crystal  symmetry  system  theory  remark  result  expt.
MoSe2  -  sheet, +1.2% uniaxial strain in its plane, at right angles to a shortest lattice vector  PBE  -  valence band maximum below the vacuum level 5.33 eV  -
Ba2AgAuAs2  P-6m2  -  MACE-MPA-0 (machine-learned potential)  without LO-TO splitting  top zone-centre optical mode 156 cm-1  -
In  R-3m  -  PBEsol  -  density of states within about 0.4 eV of the Fermi energy 0.422 states/eV per atom  -
tetragonal MnPtFe6  P4/mmm  -  PBEsol  -  volume 11.6 A^3/atom  -
B2 RuTi  Pm-3m  +2.4% (111) biaxial strain  PBE  -  min. optical phonon freq. at Γ (imag. as negative) 197.1 cm-1  -
PdO2  I41/amd  -  PBEsol  -  density of states within about 0.2 eV of the Fermi energy 0.604 states/eV per atom; energy relative to the rutile phase 171.6 meV/atom  -
cubic BiFeV  F-43m  -  AM05  -  hole eff. mass (directional harmonic avg.) 1.069 m_e; Hill-averaged shear modulus G_H 29.94 GPa; modulus of elasticity (Hill average) 84.46 GPa; c11 269.5 GPa; c12 101.1 GPa  -
trigonal Al3Ga3PAs5  P3m1  lattice parameters set to In3Al3PAs5 values  LDA  -  calculated minimum direct band gap 0.333 eV  -
MoSi2-type Al2Os  -  -0.8% (001) biaxial strain  PET-OMAD-S (machine-learned potential)  without LO-TO splitting  top zone-centre optical mode 447 cm-1  -
orthorhombic Al3TiRu2  Pmmm  -  PET-OMat-S (machine-learned potential)  -  volume 14.5 A^3/atom  -
tetragonal WSiO4  P4/mmm  external pressure of 5 GPa  PBEsol  -  volume 8.7 A^3/atom  -
monoclinic NbTa3O10  Pm  (001) plane strained biaxially by +3.6%, remaining dimensions unchanged  PBE  -  calculated band gap 2.61 eV  -
FePtNi6  P4/mmm  -  SevenNet-0 (machine-learned potential)  -  c44 91.60 GPa; polycrystalline Poisson's ratio ν (Hill average) 0.376; polycrystalline P-wave velocity 5.152 km s⁻¹; polycrystalline transverse sound velocity 2.300 km s⁻¹; Θ_D (elastic) 341.9 K  -
CsSb  P63/mmc  -  PET-OMat-S (machine-learned potential)  -  formation energy per atom 0.36 eV/atom  -
cubic TiSrO3  -  +2.4% [111] uniaxial strain, lateral dimensions fixed  LDA  without LO-TO splitting  top zone-centre optical mode 544 cm-1  unstrained TiSrO3 (cubic perovskite, Pm-3m): highest zone-centre phonon 546 cm⁻¹ (earlier experimental reports)
tetragonal Sn2Zr3Ca3C2  P-4m2  +0.5% (100) biaxial strain  SevenNet-0 (machine-learned potential)  -  volume 21.2 A^3/atom  -
trigonal In3P2As  P3m1  -  HSE06@PBE  -  calculated band gap 0.87 eV  -
monoclinic Ge3Si3N8  Cc  (100) plane strained biaxially by +2%, remaining dimensions unchanged  HSE06@PBE  -  calculated minimum direct band gap 4.276 eV  -
HCrO2  Pm  +2.4% uniaxial strain along [001], other dimensions held  PBEsol  -  highest spin moment of any atom 2.702 Bohr magnetons; strain energy 2.835 meV/atom; σ_uniaxial (tensile > 0) 5.036 GPa  -
orthorhombic SnMg2S3  Immm  -  r2SCAN  doubtful  conduction-band effective mass 0.28 m_e  -
cubic Al4SbP3  P-43m  -  AM05  -  min. optical phonon freq. at Γ (imag. as negative) 97.59 cm-1  -
RhCo4Ni  P3m1  +2.25% uniaxial strain along [1-100]  BLYP  -  density of states within about 0.2 eV of the Fermi energy 1.232 states/eV per atom; spin polarization near E_F -49.73 %; highest spin moment of any atom 1.708 Bohr magnetons  -
MoTe2  -  2D sheet  PBEsol  -  average nearest-neighbour interatomic distance 2.713 Å; vertical distance between the top and bottom atoms 3.616 Å; a-axis lattice constant 3.503 Å; average distance from the Te site to its 3 nearest neighbors 2.713 Å  -
trigonal Zn2MgS3  P3m1  +2% (0001) biaxial strain  PBE0  -  calculated minimum direct band gap 4.254 eV  -